Within PBE0@PBE, a free-standing 2D crystal of orthorhombic GeSe (1 layer) is found to have a calculated minimum vertical band gap of 2.205 eV. In experiments on GeSe (Pnma), the smallest direct gap is 1.52 eV (nanostructure, 4 layers, diffuse reflectance). Within PET-OMat-S (machine-learned potential), Pb substituting for In in InAlSb2 (space group R3m) (1 in 7) is found to have a ΔE_sub of 0.77 eV. Within MS2, GeSb(001) (space group Fm-3m, no. 225) (5.7 Å film) is found to have an average DOS within approximately ±0.2 eV of the Fermi level of 0.359 states/eV per atom. K5RbCl6(010) (space group C2/m, no. 12) (20.0 Å film) was studied in PBE (remark: doubtful: it includes the strain energy of another functional's geometry), where its surface energy γ equals 0.26 J/m2. Within PET-OMAD-S (machine-learned potential), AlSc4N5 (space group I4/m, no. 87) is found to have an E_form of -1.88 eV per atom. Within PET-MAD-S 1.6 (machine-learned potential), Mg4SiGe3N8 (space group P1, no. 1) is found to have a shear modulus (VRH average) of 97.43 GPa, a Young's modulus (Voigt–Reuss–Hill average) of 243.4 GPa, a highest Γ-point phonon frequency of the simulation cell of 851.9 1/cm, a MgGeN2–MgSiN2 mixing energy (Pna21 endmembers as reference) of 2.372 meV atom⁻¹, a Poisson's ratio (Voigt–Reuss–Hill average) of 0.249 and a polycrystalline longitudinal sound velocity of 8.411 km/s. Ge2Si3O10 (space group C2, no. 5) was studied in PBE, where its cell length a equals 10.57 angstrom, its b lattice parameter equals 12.40 angstrom and its lattice parameter c equals 7.418 angstrom. Within PBE, wurtzite BeO(10-10) (7.0 Å film) (remark: doubtful: it includes the strain energy of another functional's geometry) is found to have a surface energy γ of 1.31 J/m2.